| Compound | Space group | Functional | Remark | Heat of formation [eV/atom] | measured |
|---|---|---|---|---|---|
| In2CrNiO6 | P2_1/c | PBE+U | - | -1.79 | - |
| AlGa3O6 | Cm | revPBE | doubtful: it includes the strain energy of another functional's geometry | -1.96 | - |
| Y2Al5N7 | R-3m | PET-MAD-S 1.6 (machine-learned potential) | - | -1.41 | - |
| ordered YTa0.5Nb0.5O4 | Pnc2 | PBEsol | - | -3.14 | - |
| orthorhombic silicon(IV) sulfide | - | PBE+D3 | doubtful: it includes the strain energy of another functional's geometry | -0.74 | formation enthalpy -250.6 kJ/mol (298 K) |
| Ru2Ni2GeSi | P-6m2 | PBE | - | -0.27 | - |
| Mg2CdCaO4 | Cm | PW91 | doubtful: it includes the strain energy of another functional's geometry | -2.26 | - |
| La2Zn17 | R-3m | WC | doubtful: it includes the strain energy of another functional's geometry | -0.25 | formation enthalpy -473 kJ/mol (give or take 0.036, at 298 K, by solution calorimetry in tin) |
| Ag3Bi2SbS6 | P-3m1 | RPBE+D3 | - | -0.30 | - |
| Lu2CoGe4 | Cmcm | PBE | - | -0.55 | - |
| Ni3Ag3GaBi | Pmm2 | TPSS | doubtful: it includes the strain energy of another functional's geometry | 0.15 | - |
| Co5B2Si2 | P6_3/mmc | PBE | - | -0.13 | - |
| AlP (aluminum monophosphide) | R-3m | RPBE+D3 | - | -0.37 | AlP (cubic, F-43m): formation enthalpy -164.4 kJ/mol (298 K) |
| Cs2Ni2Ge2O7 | P-31m | PBE+U | - | -1.68 | - |
| BaNi2As2 | C2/m | PBE | - | -0.65 | - |
| KNa2BN2 | I4/mmm | PET-OMAD-S (machine-learned potential) | - | -0.55 | - |